Computed values

With GGA-PBE, we obtain for Li16Ta2N8O [R-3] (+1.5% biaxial strain in the (0001) plane, other dimensions held) a hole effective mass (harmonic mean over directions) of 2.872 m0, a strain-induced change in total energy of 2.256 meV atom⁻¹ and an average in-plane normal stress (+ tensile, − compressive) of 2.799 GPa.
Calculations on R-Nb2O5 [C2/m] (-1% uniaxial strain along [100]) with PET-OMat-S (machine-learned potential) yield a cell volume per atom of 14.7 Å³ per atom. Experiment gives unstrained Nb2O5 (C2/m) a volume of 14.64 Å³/atom (diffraction).
With GGA-PBEsol, we obtain for Co2PF [R-3m, rhombohedral] (at a pressure of 4 GPa) a relative volume change of -2.158 %.
Calculations on Ti3Nb2Cr3N8 [Pm, monoclinic] (biaxially strained by +1.2% in the (010) plane) with SevenNet-0 (machine-learned potential) yield a cell volume per atom of 9.9 Å³ per atom.
With SevenNet-l3i5+D3(BJ) (machine-learned potential), we obtain for ScInN2 [Fd-3m] an incompressibility of 181 GPa.
Calculations on Ta4SnSe10 [R3m, rhombohedral] (biaxially strained by +2.4% in the (0001) plane) with PBE+D3(BJ) yield a strain-induced change in total energy of 13.10 meV atom⁻¹ and an average in-plane normal stress (+ tensile, − compressive) of 4.039 GPa.
Calculations on Bi3SbTe6 [Pm, monoclinic] ([100] axis strained uniaxially by +2.4%) with GFN1-xTB (tight binding) yield a cell volume per atom of 30.4 Å³ per atom.
With PET-OMAD-S (machine-learned potential), we obtain for In2Ga5As7 [R3m, rhombohedral] a heat of formation of -0.26 eV atom⁻¹.
With GGA-PBE, we obtain for Ag3SbO4 [P-43n, cubic] a cell volume per atom of 16.0 Å³ per atom.
With GGA-PBE, we obtain for In2Al3BN6 [P3m1] (on the lattice of Ga2Al3BN6) an electron effective mass m* of 0.31 m0.
With GGA-PBEsol, we obtain for niobium(IV) oxide (NbO2) [Imma, orthorhombic] a cell volume per atom of 17.1 Å³ per atom. When NbO2 (I41/a) is measured, the volume is 11.72 Å³/atom (diffraction).
With HSE06, we obtain for In3PAs2 [P3m1] (-1% uniaxial strain along [0001]) a calculated Eg (direct) of 0.262 eV. Experimentally, unstrained In3PAs2 (alloy, F-43m) has a band gap of 0.7 eV (0 K, transmission edge and photoluminescence).
With PBE+D3(BJ), we obtain for indium oxide bromide (InOBr) [Pmmn, orthorhombic] ([010] axis strained uniaxially by +4.5%) a strain-induced change in total energy of 10.47 meV atom⁻¹ and a uniaxial stress σ (positive in tension) of 3.417 GPa.
With B3LYP, we obtain for cubic MgPb2TeO6 ((001) plane strained biaxially by +1.5%, remaining dimensions unchanged) (remark: doubtful: the step to a band edge, which was taken from another method's bands, may not hold here) a calculated VBM–CBM gap of 4.29 eV.
With PBE+U, we obtain for Gd2Ru4In17 [I-42m, tetragonal] a maximum site-projected spin moment of 6.960 μ_B.
Calculations on CsRbMnH6 [F-43m, cubic] (same cell size and shape as CsKMnH6) with GGA-PBEsol (remark: doubtful) yield a lowest optical phonon frequency at Γ (imaginary shown as negative) of 63.12 1/cm.